When tetragonal Au5SiSb (space group P4/mmm, No. 123) is calculated with PBEsol, the elastic constant C33 is 179.4 GPa, the elastic constant C44 is 30.93 GPa, the Poisson's ratio (Hill average) is 0.402, the longitudinal speed of sound in a polycrystal is 3.435 km/s, the transverse speed of sound in a polycrystal is 1.392 km/s and the elastic Debye temperature is 178.0 K. When rhombohedral ordered Sb2S1.5Se0.5Te (space group R3m, No. 160) is calculated with HSE06+D3(BJ), the calculated band gap is 0.33 eV. When monoclinic CuBO2 (space group C2/c, No. 15) is calculated with r²SCAN+D3(BJ), the volume is 10.5 Å³ per atom. When wolframite-type MgWO4 (+2% biaxial strain in the (001) plane, other dimensions held) is calculated with HSE06+BSE, the binding energy of the lowest direct exciton is 1.079 eV, the energy of the lowest bright exciton is 4.047 eV and the refractive index at 589 nm with excitons is 2.174. Measurements on unstrained MgWO4 (P2/c) find a refractive index of 1.988 (at 633 nm, least principal value, prism coupler). When Ga4AlSb4As (space group Imm2) is calculated with LDA, the energy of formation is -0.15 eV per atom. We ran HISS on tetragonal ordered GaP0.25As0.5Sb0.25 (space group P-4m2, No. 115) (remark: doubtful) and found that its mean electron mass is 0.16 electron masses. When LiNbIrGa (space group F-43m) is calculated with PET-MAD-S 1.6+D3(BJ) (machine-learned potential), the energy of formation is -0.60 eV per atom. When tetragonal ordered Mg0.75Cd0.25S (space group P-4m2, No. 115) is calculated with PBEsol, the calculated smallest direct gap is 2.510 eV. We ran r2SCAN on L10 MnPd (space group P4/mmm) (+1% uniaxial strain along [001]) and found that its calculated band gap is 0.00 eV. We ran PET-MAD-S 1.6 (machine-learned potential) on hexagonal AuCuIn2O4 (space group P-6m2, No. 187) and found that its bulk modulus is 133 GPa. We ran BEEF-vdW on tetragonal RhAl7 (space group P4/mmm, No. 123) and found that its volume is 15.5 Å³ per atom. We ran HSE06+BSE on rhombohedral SrBi2In2O7 (space group R32, No. 155) and found that its binding energy of the lowest direct exciton is 0.919 eV, its energy of the lowest bright exciton is 3.333 eV and its refractive index at 589 nm with excitons is 2.173. We ran r2SCAN on rhombohedral BaCrF6 (space group R-3m, No. 166) (at 12 GPa) and found that its spin polarisation near the Fermi level is 100 % and its largest spin moment on one atom is 1.754 μB. When tetragonal RuSi2 (space group I4/mcm, No. 140) is calculated with r²SCAN+rVV10, the density of states within about 0.2 eV of the Fermi level is 0.399 states/eV per atom. When orthorhombic Ti3Mn (space group Immm, No. 71) (at 6 GPa) is calculated with HSE06 (remark: without LO-TO splitting), the top optical phonon is 317 cm⁻¹. We ran vdW-DF-C09 on BaMn2Sb2 (space group I4/mmm) (+3% uniaxial strain along [100], other dimensions held) (remark: not the ground state) and found that its net moment is 1.46 μB per atom.